* BaCrF<sub>6</sub> in No. 166, biaxial ε<sub>∥</sub> = +0.5%, (0001) plane: r²SCAN (remark: without LO-TO splitting) highest zone-center phonon frequency 615 cm⁻¹
* Zr<sub>6</sub>CuGa in No. 200: GGA-PBEsol (remark: without LO-TO splitting) highest zone-center phonon frequency 248 cm⁻¹
* TaNb<sub>2</sub>Au<sub>6</sub> in No. 166, external pressure of 4 GPa: GGA-PBEsol (remark: without LO-TO splitting) highest zone-center phonon frequency 199 cm⁻¹
* Hf<sub>2</sub>PtS<sub>6</sub> in No. 164, +2% uniaxial deformation along [11-20]: MACE-MPA-0+D3(BJ) (machine-learned potential) (remark: without LO-TO splitting) highest zone-center phonon frequency 333 cm⁻¹
* Sc<sub>4</sub>PAsBiSb in No. 10: r²SCAN (remark: without LO-TO splitting) highest zone-center phonon frequency 286 cm⁻¹
* Mo<sub>2</sub>RuNi in No. 139: MACE-MPA-0 (machine-learned potential) (remark: without LO-TO splitting) highest zone-center phonon frequency 194 cm⁻¹
* Cu<sub>2</sub>MgCl<sub>4</sub> in No. 111: r²SCAN (remark: without LO-TO splitting) highest zone-center phonon frequency 349 cm⁻¹
* Ag<sub>3</sub>SO<sub>4</sub>F in No. 215: GGA-PBEsol (remark: without LO-TO splitting) highest zone-center phonon frequency 1018 cm⁻¹
* Mg<sub>2</sub>LaHgP<sub>3</sub> in No. 194, +1.2% uniaxial deformation along [11-20]: CHGNet 0.3.0 (machine-learned potential) (remark: without LO-TO splitting) highest zone-center phonon frequency 302 cm⁻¹
* NiAu<sub>3</sub> in No. 123, biaxial ε<sub>∥</sub> = -4.5%, (001) plane: GGA-PBEsol (remark: without LO-TO splitting) highest zone-center phonon frequency 227 cm⁻¹
* Sr<sub>2</sub>ZnCd<sub>3</sub>Ga<sub>2</sub>Si<sub>2</sub> in No. 5: r²SCAN (remark: without LO-TO splitting) highest zone-center phonon frequency 321 cm⁻¹
* MoPt2 in Immm: MEAM (force field) (remark: without LO-TO splitting) highest zone-center phonon frequency 210 cm⁻¹
* AgInTe2O8 in C2/m: GGA-PBEsol (remark: without LO-TO splitting) highest zone-center phonon frequency 791 cm⁻¹
* TlK<sub>4</sub>CuO<sub>2</sub>S in No. 123: GGA-PBEsol (remark: without LO-TO splitting) highest zone-center phonon frequency 613 cm⁻¹
* ScZrTi<sub>2</sub>As<sub>2</sub> in No. 107: r²SCAN (remark: without LO-TO splitting) highest zone-center phonon frequency 340 cm⁻¹
* CaScNi2Al4 in Amm2: MACE-MPA-0 (machine-learned potential) (remark: without LO-TO splitting) highest zone-center phonon frequency 335 cm⁻¹
* HfRuNiSi<sub>2</sub> in No. 119: HSE (remark: without LO-TO splitting) highest zone-center phonon frequency 543 cm⁻¹
* rock-salt CaO in Fm-3m: GGA-PBEsol (remark: without LO-TO splitting) highest zone-center phonon frequency 274 cm⁻¹ [experiment: highest zone-centre phonon = 311 cm⁻¹]
* Bi2SiO5 in Cmc21, +1.2% shear strain between [001] and [010]: r²SCAN (remark: without LO-TO splitting) highest zone-center phonon frequency 1033 cm⁻¹
* InZnGaAl<sub>2</sub> in No. 107: PET-OMAD-S (machine-learned potential) (remark: without LO-TO splitting) highest zone-center phonon frequency 280 cm⁻¹
* TaW<sub>2</sub>C<sub>2</sub> in No. 71: HSE (remark: without LO-TO splitting) highest zone-center phonon frequency 735 cm⁻¹
* FeAl2Si in P63/mmc: HSE (remark: without LO-TO splitting) highest zone-center phonon frequency 422 cm⁻¹
* fergusonite LaNbO4 in C2/c, +1% biaxial strain in the (010) plane: GGA-PBEsol (remark: without LO-TO splitting) highest zone-center phonon frequency 778 cm⁻¹ [experiment: unstrained LaNbO4 (monoclinic fergusonite, C2/c): highest zone-centre phonon = 803.4 cm⁻¹ (powder, 300 K, Raman spectroscopy)]
* Nb<sub>2</sub>PtS<sub>4</sub>Se<sub>2</sub> in No. 156: GFN1-xTB (tight binding) (remark: without LO-TO splitting) highest zone-center phonon frequency 311 cm⁻¹